Calculated properties

crystal; symmetry; case; method; remark; result; expt.
1T-titanium(IV) sulfide; -; gap: HSE06, wavelength: 248, period: 100, width: 30, height: 150; Meep, on r2SCAN with the gap of HSE06; -; "wire-grid extinction ratio at 248 nm 38.9 dB; wire-grid transmittance at 248 nm 42 %"; -
Zr3N2; #167; (10-10) surface; r2SCAN+rVV10; -; work function 3.39 eV; -
barium tetrafluoroborate; #12; -; rev-vdW-DF2; -; "density 3.68 g/cm³; energy above competing phases -75 meV/atom"; -
La4MgMo2O12; #2; -; r2SCAN+U; -; "free path beyond which half of the heat is carried at 300 K by the Boltzmann equation in r2SCAN+U 35.1 nm; share of the heat-carrying phonons' scattering that is by four-phonon collisions at 300 K by the Boltzmann equation in r2SCAN+U 6.7 %; rise in the lattice thermal conductivity in r2SCAN+U at 300 K with one isotope of each element 0.15 %"; -
Sc2O; #141; -; r2SCAN; -; "resistivity at 300 K of a square wire 8 nm wide in r2SCAN, with any correction for spin-orbit coupling 55.6 μΩ cm; Drude lifetime of the electrons at 300 K in r2SCAN, with any correction for spin-orbit coupling 13.8 fs; phonon-limited resistivity at 77 K by Ziman's formula in r2SCAN, with any correction for spin-orbit coupling 4.83 μΩ cm; plasma energy in r2SCAN, with any correction for spin-orbit coupling 2.59 eV; rise of the phonon-limited resistivity with temperature at 300 K in r2SCAN, with any correction for spin-orbit coupling 0.412 % per K; ratio of the highest to the lowest resistivity by direction in r2SCAN, with any correction for spin-orbit coupling 1.59"; -
Na5Sn2; #166; -; r2SCAN+rVV10; -; "density 3.16 g/cm³; energy above competing phases -2 meV/atom; cohesive energy 2.04 eV/atom; states at Fermi level 0.25 per eV per atom"; -
ordered TlSe0.5S0.5; #69; -; rev-vdW-DF2; -; "density 7.83 g/cm³; energy above competing phases 30 meV/atom; states at Fermi level 0.01 per eV per atom"; -
Ag2CdGeTe3Se; #8; gap: G0W0, wavelength: 248, period: 100, width: 30, height: 150; Meep, on r2SCAN+rVV10 with the gap of G0W0@r2SCAN; -; "wire-grid extinction ratio at 248 nm 36.1 dB; wire-grid transmittance at 248 nm 43 %"; -
Mg4VO5; C2/m; temperature: 300; HSE06; without scattering by spins; "lattice thermal conductivity in its best direction at 300 K by the Boltzmann equation in HSE06 33.48 W/(m K); mean lattice thermal conductivity with one isotope of each element at 300 K by the Boltzmann equation in HSE06 28.46 W/(m K); lattice thermal conductivity along a at 300 K by the Boltzmann equation in HSE06 26.23 W/(m K); lattice thermal conductivity along b at 300 K by the Boltzmann equation in HSE06 33.48 W/(m K); lattice thermal conductivity along c at 300 K by the Boltzmann equation in HSE06 24.47 W/(m K)"; -
chalcopyrite magnesium silicon arsenide; #122; -; HSE06; -; calculated band gap 1.78 eV; band gap = 1.83 eV
SrCa2Zn4; #71; -; LDA; -; "density 4.34 g/cm³; energy above competing phases 45 meV/atom; states at Fermi level 0.85 per eV per atom"; -
Bi4O7; P-1; -; r2SCAN; -; electronic permittivity by r2SCAN 6.15; -
ordered Sc0.5Ga0.5N; #26; gap: HSE06, wavelength: 589, thickness: 500; an independent-particle absorption spectrum (r2SCAN, shifted to HSE06's gap); -; "calculated height of the onset of absorption above the band gap 0.19 eV; refractive index at 589 nm 2.44; birefringence at 589 nm 0.035"; -
cadmium orthovanadate; #12; -; Boltzmann equation in the hybrid HSE06; -; "share of the lattice thermal conductivity that is tunnelling between modes at 300 K by the Boltzmann equation in HSE06 15.35 %; ratio of the best direction's lattice thermal conductivity to the worst's at 300 K by the Boltzmann equation in HSE06 1.37; lattice thermal conductivity in its worst direction at 300 K by the Boltzmann equation in HSE06 2.13 W/(m K); mean width of the phonons, as a share of their frequency, in HSE06 at 300 K 4.5 %; mean lattice thermal conductivity in HSE06 at 300 K 2.49 W/(m K)"; -
RuAsTe; #14; temperature: 300, mass of: Te, mass: 74.9; Boltzmann equation in r2SCAN, with Te's mass set to 74.9; -; "mean lattice thermal conductivity at 300 K by the Boltzmann equation in r2SCAN, with one element's mass changed 27.02 W/(m K); lattice thermal conductivity in its best direction at 300 K by the Boltzmann equation in r2SCAN, with one element's mass changed 29.43 W/(m K); lattice thermal conductivity in its worst direction at 300 K by the Boltzmann equation in r2SCAN, with one element's mass changed 24.47 W/(m K); ratio of the best direction's lattice thermal conductivity to the worst's at 300 K by the Boltzmann equation in r2SCAN, with one element's mass changed 1.20; mean lattice thermal conductivity with one isotope of each element at 300 K by the Boltzmann equation in r2SCAN, with one element's mass changed 29.77 W/(m K); mean width of the phonons, as a share of their frequency, at 300 K by the Boltzmann equation in r2SCAN, with one element's mass changed 0.17 %"; -
CuNb2Te4; Pm; neutral Cu vacancy, Cu-rich; r2SCAN+rVV10; -; defect formation energy 0.05 eV; -